Zn₂SnSiAs₄ in #82, substitutional In impurity at the Si site, 1 in 4
functional: SCAN
calculated largest energy gap near the Fermi level: 0.545 eV
calculated energy gap between occupied and unoccupied states: 0.000 eV

BaCa₂MgSe₄ in #63, substitutional As impurity at the Se site (next to 4 Ca), 1 in 16
functional: B1WC
calculated largest energy gap near the Fermi level: 1.365 eV
calculated energy gap between occupied and unoccupied states: 1.365 eV
net magnetic moment of the simulation cell (spin only): 1 μ_B
largest single-site spin moment (m_max): 0.321 μ_B

Sc2In2GaN5 in R3m, C substituting for N (next to 6 Sc), 6.67% C
functional: DFT-r2SCAN
calculated largest energy gap near the Fermi level: 1.145 eV
calculated energy gap between occupied and unoccupied states: 0.000 eV

Cs₆AlSb₃ in #11
functional: SCAN0
calculated largest energy gap near the Fermi level: 1.883 eV
calculated energy gap between occupied and unoccupied states: 1.883 eV

orthorhombic cadmium metastannate, substitutional Ge impurity at the Sn site, 1 in 8
functional: DFT (LDA)
calculated largest energy gap near the Fermi level: 0.735 eV
calculated energy gap between occupied and unoccupied states: 0.735 eV
experiment: undoped CdSnO3 (Pnma): optical gap 3.0 eV (at an unstated temperature)

Sc₆AlN₇ in #148, substitutional O impurity at the N site (next to 6 Sc), 1 in 14
functional: DFT-r2SCAN
calculated largest energy gap near the Fermi level: 0.771 eV
calculated energy gap between occupied and unoccupied states: 0.000 eV

strontium tungstate (SrWO₄) in #15, substitutional Sc impurity at the Sr site, 1 in 4
functional: DFT-HSE06
calculated largest energy gap near the Fermi level: 3.610 eV
calculated energy gap between occupied and unoccupied states: 0.999 eV
net magnetic moment of the simulation cell (spin only): 1 μ_B
largest single-site spin moment (m_max): 0.683 μ_B

CdZn₅S₅Te in #156, neutral vacancy on the S sublattice (site 5 of 5), 36-atom cell
functional: DFT-HSE06
calculated largest energy gap near the Fermi level: 1.126 eV
calculated energy gap between occupied and unoccupied states: 1.126 eV